anti-Ruddlesden-Popper Ca4Sb2O (I4/mmm) was studied in r2SCAN+rVV10, where its calculated min. direct gap equals 1.51 eV.

HgTlLi3Te3 (Pmm2, orthorhombic) was studied in HSE06, where its calculated min. direct gap equals 1.78 eV.

Within HSE06, lead chloride iodide (PbICl) (Pnma, orthorhombic) is found to have a calculated min. direct gap of 3.59 eV.

thallium tetrafluoroaluminate (TlAlF4) (I4/mcm, tetragonal) was studied in r2SCAN, where its calculated min. direct gap equals 4.71 eV.

InScS2 (R-3m, rhombohedral) was studied in HSE06, where its calculated min. direct gap equals 2.12 eV.

Within HSE06, indium disilicate (In2Si2O7) (C2/m, monoclinic) is found to have a calculated min. direct gap of 4.82 eV, a density of 5.01 g/cm3 and an energy relative to competing phases of -12 meV atom⁻¹. In experiments on it, the density is 5112 kg/m³, or 5.112 g/cm³.

CdNa2O2 (I4/mmm, tetragonal) was studied in HSE06, where its calculated min. direct gap equals 2.87 eV.

TiSrCl6 (P1, triclinic) was studied in HSE06, where its calculated min. direct gap equals 3.45 eV.

Within HSE06, SbAsO4 (I4_1/amd, tetragonal) is found to have a calculated min. direct gap of 3.88 eV.

RbSbBF7 (P2_13, cubic) was studied in HSE06, where its calculated min. direct gap equals 7.54 eV.

Within r2SCAN+rVV10, SnBa3O5 (I4cm, tetragonal) is found to have a calculated min. direct gap of 2.26 eV.

Within HSE06, CsInH4 (R3m) is found to have a calculated min. direct gap of 5.67 eV.

Within HSE06+D3, half-Heusler PtScSb is found to have a calculated min. direct gap of 1.79 eV and a density of 9.90 g/cm3.

Within HSE06, hexagonal gallium(II) sulfide is found to have a calculated min. direct gap of 2.77 eV. In experiments on it, the smallest direct gap is 2.92 eV (modulated reflectance at room temperature).

IrSrH7 (P2_1/m, monoclinic) was studied in HSE06, where its calculated min. direct gap equals 3.92 eV.

Within HSE06, Sn2RbCsO3 (R-3m, rhombohedral) is found to have a calculated min. direct gap of 1.83 eV, a density of 4.69 g/cm3 and an energy relative to competing phases of 8 meV atom⁻¹.

Within HSE06, Hg4Rb3Ge3F19 (C2/m, monoclinic) is found to have a calculated min. direct gap of 5.33 eV, a calculated electronic band gap Eg with SOC included of 5.39 eV, a density of 4.62 g/cm3 and an energy relative to competing phases of 76 meV atom⁻¹.

Within HSE06, silver antimonate (AgSbO3) (R-3c, rhombohedral) is found to have a calculated min. direct gap of 1.05 eV. Measurements on AgSbO3 (Fd-3m) find an optical gap of 2.3 eV (at room temperature, by spectroscopic ellipsometry, on a polished pressed pellet).

Within r2SCAN, YAg3C6N6 (R-3m, rhombohedral) is found to have a calculated min. direct gap of 3.97 eV.

Within HSE06, B1 lead telluride is found to have a calculated min. direct gap of 1.16 eV. Experimentally, it has a smallest direct gap of 0.32 eV (rocksalt, 300 K).

Within HSE06, tetragonal cesium perrhenate (I4_1/amd, tetragonal) is found to have a calculated min. direct gap of 5.89 eV.

BeNaBN2 (Fmmm, orthorhombic) was studied in HSE06, where its calculated min. direct gap equals 4.63 eV.

NaSrBrCl2 (P63mc) was studied in PBEsol, where its calculated min. direct gap equals 4.63 eV.

PbSrBa (Pnma, orthorhombic) was studied in HSE06, where its calculated min. direct gap equals 0.46 eV, its density equals 5.61 g/cm3 and its energy relative to competing phases equals -20 meV atom⁻¹.

Within HSE06, GaIn2AsTe3 (Pmm2, orthorhombic) is found to have a calculated min. direct gap of 0.39 eV, a density of 5.50 g/cm3 and an energy relative to competing phases of 42 meV atom⁻¹.

Within HSE06, NaNbSi2O7·3H2O (P1, triclinic) is found to have a calculated min. direct gap of 5.23 eV.

Within HSE06, K2ZnMo2O8·2H2O (P-1, triclinic) is found to have a calculated min. direct gap of 5.76 eV.

SnHfO4 (Cmmm, orthorhombic) was studied in HSE06, where its calculated min. direct gap equals 4.15 eV, its density equals 8.11 g/cm3 and its energy relative to competing phases equals 23 meV atom⁻¹.

FeRbSe2 (C2/c, monoclinic) was studied in r2SCAN+rVV10, where its calculated min. direct gap equals 1.29 eV.

Within HSE06, monoclinic lithium indium chloride is found to have a calculated min. direct gap of 5.21 eV.

potassium trifluorostannate(II) (KSnF3) (Pnma, orthorhombic) was studied in HSE06, where its calculated min. direct gap equals 4.36 eV.

Pb2Na3Cl7 (C2/m, monoclinic) was studied in HSE06, where its calculated min. direct gap equals 5.10 eV.